Compound; Symmetry; Theory; V/N [Å^3/atom]; experimental value
scheelite-type lutetium orthovanadate; -; BEEF-vdW; 11.8; LuVO4 (I41/amd): volume 12.80 Å³/atom (298 K, diffraction)
CdZnSe2; Cm; HSE; 25.9; -